Simulation summary

Crystal	Symmetry	Case	Theory	Remark	IP [eV]	experiment
chalcopyrite MgGeAs2(110) slab	-	8.4 Å film	r²SCAN	-	5.42	-
rock-salt AgCl(110) slab	Fm-3m, #225	15.4 Å film	PBE	-	5.49	AgCl (Fm-3m): ionisation energy = 7.55 eV (UPS)
In3As2Sb(100) slab	I-4m2, #119	4.4 Å film	SCAN	-	4.95	-
chalcopyrite AgInSe2(110) slab	I-42d, #122	4.3 Å film	rev-vdW-DF2	-	6.03	-
alpha-quartz SiO2	P3221	(0001) surface, 7.3 Å film	HSE06@PBE	-	9.87	SiO2 (amorphous): ionisation energy = 9.4 eV
alpha-GeSe	Pnma, #62	2D slab, 3 layers	HSE06@PBE	-	4.81	GeSe (orthorhombic (GeS-type, Pnma)): ionisation energy = 5.47 eV (photoemission)
BiSbSe2Te	R-3m, #166	2D slab, 3 layers	PBE+D3(BJ)	-	5.20	-
SnGe2S3	P3m1	(11-20) surface, 5.8 Å film	PBEsol	-	4.50	-
InAlAsSb(11-20) slab	R3m, #160	4.4 Å film	PBE	-	5.15	-
HfSSe	P3m1, #156	2D slab, 5 layers	HSE06@PBE	doubtful	6.02	-
PbI2	Cmce	sheet, 2 layers	rev-vdW-DF2	-	6.38	-
MoSeTe	-	2D slab	r²SCAN	doubtful	5.14	-